Calculated properties

We ran DFT (PBE) on the (001) surface of lautite (CuAsS) in Pnma (5.5 Å film) and found that its mean nearest-neighbour distance is 2.179 Å, its film thickness t from the outermost nuclear positions is 4.168 Å and its closest atom–atom distance is 2.139 Å. We ran PET-OMAD-S (machine-learned potential) on Zn5HgS4Se2 in Cm and found that its cell volume per atom is 21.1 Å³/atom. We ran DFT (PBEsol) on a neutral Nb-on-Sn antisite defect (Nb_Sn) in Nb2CSn MAX phase (32 atoms/cell) and found that its density of states N(E) averaged over approximately E_F ± 0.4 eV is 0.505 states/eV per atom. We ran DFT (PBE) on a (1 1 0) slab of sinoite (Si2N2O) (4.7 Å thick film) and found that its theoretical smallest direct gap is 3.886 eV. When Ge2Bi2S5 in Cm is calculated with DFT (PBEsol), the cell volume per atom is 24.0 Å³/atom. We ran DFT (r2SCAN) on InPtLu in P-62m and found that its density of states N(E) averaged over approximately E_F ± 0.4 eV is 0.535 states/eV per atom. We ran MACE-MPA-0+D3(BJ) (machine-learned potential) on ordered SnS1.5Se0.5 in R-3m and found that its Hill-averaged shear modulus G_H is 28.13 GPa, its E_Hill is 70.66 GPa, its C11 is 85.76 GPa, its C12 is 26.56 GPa, its C13 is 26.78 GPa and its C33 is 104.0 GPa. When MoWSe4 in P-6m2 is calculated with rev-vdW-DF2, the theoretical widest band gap in the vicinity of the Fermi level is 0.764 eV and the theoretical occupied-unoccupied gap is 0.764 eV. When Mo0.5W0.5Se2 (monolayer, P63/mmc) is measured, the optical gap is 1.65 eV (monolayer, 12 K, photoluminescence).